First-principles data

Crystal & Space group & Functional & Result & experimental value \\
\hline
imiterite (Ag$_{2}$HgS$_{2}$) & - & DFT-r2SCAN & mass density 7.69 g/cm³; ΔE vs. competing phases 7 meV atom⁻¹; E$_{coh}$ per atom 2.59 eV per atom & density 7.85 g/cm³ (imiterite) \\
rhombohedral AgAuF$_{6}$ & R$\bar{3}$ & DFT-r2SCAN & total magnetic moment per atom 0.0 μB/atom & - \\
Mo3Be & Pm-3n & DFT-r2SCAN & bulk modulus B 239 GPa & - \\
tetragonal LaAuSb$_{2}$ & P4/nmm & DFT-PBE & average volume per atom 27 Å³/atom & volume 25.66 Å³/atom (diffraction) \\
Ba2LaTaO6 & Fm-3m & DFT-PBEsol & calculated VBM–CBM gap 3.5 eV & - \\
trigonal BaAg$_{2}$MnV$_{2}$O$_{8}$ & P$\bar{3}$ & r2SCAN+U & average volume per atom 14 Å³/atom & volume 13.95 Å³/atom (diffraction) \\
trigonal Li$_{5}$AuI$_{6}$ & P3m1 & r2SCAN+rVV10 & total magnetic moment per atom 0.0 μB/atom & - \\
monoclinic Na$_{4}$SnO$_{3}$ & Cc & DFT-r2SCAN & mass density 3.27 g/cm³; ΔE vs. competing phases -33 meV atom⁻¹ & - \\
Mn2CrReO6 & R3 & r2SCAN+U & calculated VBM–CBM gap 0.3 eV & - \\
rhombohedral Ba$_{2}$NCl & R$\bar{3}$m & r2SCAN+rVV10 & mass density 4.93 g/cm³; ΔE vs. competing phases -54 meV atom⁻¹; E$_{coh}$ per atom 4.30 eV per atom & - \\
rhombohedral PbSnF$_{6}$ & R$\bar{3}$ & DFT-r2SCAN & average volume per atom 13 Å³/atom & - \\
tetragonal Ca$_{2}$Pd$_{2}$In & P4/mbm & DFT-r2SCAN & mass density 6.00 g/cm³; ΔE vs. competing phases 59 meV atom⁻¹; E$_{coh}$ per atom 3.66 eV per atom; density of states at the Fermi level 0.38 per eV per atom & - \\
Ta4NiB4H & Immm & DFT-r2SCAN & bulk modulus B 286 GPa & - \\
MoTiMn2O6 & R3 & r2SCAN+U & mass density 5.24 g/cm³; ΔE vs. competing phases 50 meV atom⁻¹ & - \\
RbFeCl4 & Cmcm & r2SCAN+U+rVV10 & total magnetic moment per atom 0.0 μB/atom & - \\
orthorhombic BaLaAgFeO$_{5}$ & Pmmm & r2SCAN+U & average volume per atom 14 Å³/atom & - \\